PBEsol gives ordered SrS₀.₂Se₀.₈ (I4/mmm) (at p = 1 GPa) a minimum optical phonon frequency ω_min at the Γ point (imaginary modes negative) of 42.33 cm^-1, a mean high-frequency relative permittivity of 5.341, a zero-frequency electronic refractive index (directional average) of 2.311 and an extraordinary minus ordinary refractive index of -0.002.
HSE06 gives Cd3HgZn2Te6 (Cm) (+3% biaxial strain in the (100) plane) a longest Cd–neighbour distance in the first coordination sphere of 2.872 Å and an out-of-plane strain ε⊥ for the (100) orientation of -3.715 %.
PBEsol predicts that SrSnSeO₆ (P312) (in the SrSnTeO₆ lattice) (remark: without LO-TO splitting) has a highest Γ-point phonon frequency of 629 cm^-1.
PET-MAD-S 1.6 (machine-learned potential) gives CaRhZn₂ (R3m) a formation energy from the elements of -0.43 eV per atom.
r²SCAN+D3(BJ) predicts that SiO2 (I-42d) (+3% uniaxial strain along [110], other dimensions held) (remark: without LO-TO splitting) has a highest Γ-point phonon frequency of 1131 cm^-1. In experiments on unstrained SiO2 (rutile (stishovite), P42/mnm), the highest zone-centre phonon is 967 cm⁻¹ (Raman scattering).
HSE06 gives CuInAg (P2₁/m) (in the CuInSn lattice) a density of states N(E) averaged over approximately EF ± 0.2 eV of 0.299 states/eV per atom.
HSE06 predicts that ZrTa₂Mo (P4/mmm) has a V/N of 18.6 Å^3/atom.
PBEsol predicts that YInSiGeO₇ (P1) has a static dielectric constant κ of 10.4.
TASK gives ordered Ba₀.₅Ca₀.₅N₂ (C2) a density of states N(E) averaged over approximately EF ± 0.4 eV of 0.470 states/eV per atom.
r2SCAN gives VTaCN (P31m) a unit-cell parameter a of 5.103 Å, a lattice parameter c of 5.673 Å, a volumetric mass density of 10.04 g/cc and a mean nearest-neighbor separation of 2.027 Å.
r2SCAN gives LiCd2AlSe4 (I-4) (at 8 GPa) a V/N of 22.5 Å^3/atom.
HSE06 predicts that CaCsSCl (R3m) has a calculated minimum vertical band gap of 4.171 eV.
mTASK gives MoAgNi₂ (Pmm2) (in the MoRuNi₂ lattice) a density of states N(E) averaged over approximately EF ± 0.2 eV of 1.065 states/eV per atom and a mean magnitude of the group velocity on the Fermi surface of 2.495 10⁵ m/s.
PET-OMat-S (machine-learned potential) predicts that MnFeIr2 (I-4m2) has a minimum optical phonon frequency ω_min at the Γ point (imaginary modes negative) of 141.7 cm^-1.
HSE06 gives Zn₂SnTe₄ (I4̄) a minimum optical phonon frequency ω_min at the Γ point (imaginary modes negative) of 54.12 cm^-1.
r²SCAN+SOC predicts that PdIn (R3̄m) has a density of states N(E) averaged over approximately EF ± 0.2 eV of 0.378 states/eV per atom, a mean magnitude of the group velocity on the Fermi surface of 8.617 10⁵ m/s, a ħω_p (directional average) of 7.114 eV, a Drude plasma frequency for light polarized in the basal plane of 6.361 eV, a Drude plasma energy ħω_p along the c axis of 8.420 eV and a ⟨ρλ⟩ (orientational average) of 10.15 10⁻¹⁶ Ω m².
r²SCAN+rVV10 predicts that TlNbOBr₄ (C2) (at p = 2 GPa) has a unit-cell parameter a of 12.53 Å, a lattice parameter b of 3.924 Å, a lattice parameter c of 7.505 Å, a volumetric mass density of 5.987 g/cc, a mean nearest-neighbor separation of 2.426 Å and a shortest center-to-vertex distance in the Nb coordination polyhedron of 1.777 Å. Experimentally, TlNbOBr4 (C2) has a = 13.049, b = 4.027, c = 7.706 Å (crystal structure determination, on the paper's own axes).
r2SCAN gives ZnAu₂Al (P4/mmm) (in the MgAu₂Al lattice) a density of states N(E) averaged over approximately EF ± 0.2 eV of 0.232 states/eV per atom and a mean magnitude of the group velocity on the Fermi surface of 13.16 10⁵ m/s.
PBEsol gives V2TiSiC4 (P3m1) (+0.75% uniaxial strain along [0001]) (remark: without LO-TO splitting) a highest Γ-point phonon frequency of 742 cm^-1.
r2SCAN predicts that WPt2Cu (P4/mmm) (+1.5% biaxial strain in the (100) plane) has a density of states N(E) averaged over approximately EF ± 0.2 eV of 0.452 states/eV per atom, a mean magnitude of the group velocity on the Fermi surface of 5.715 10⁵ m/s, a strain energy Es of 8.742 meV/atom and an average in-plane stress (tensile positive) of 6.366 GPa.
MACE-MPA-0 (machine-learned potential) gives Pd₂NiIn₄ (R3̄m) (remark: without LO-TO splitting) a highest Γ-point phonon frequency of 180 cm^-1.
r²SCAN+D3(BJ)-ATM predicts that BiAs₃S₂Te₄ (R3m) has a formation energy from the elements of -0.06 eV per atom.
HSE06 gives BaAuO₂ (C2/m) a calculated energy band gap of 0.00 eV.
r2SCAN predicts that Au₂AgZn (P4/mmm) (at p = 12 GPa) has a V/N of 15.3 Å^3/atom.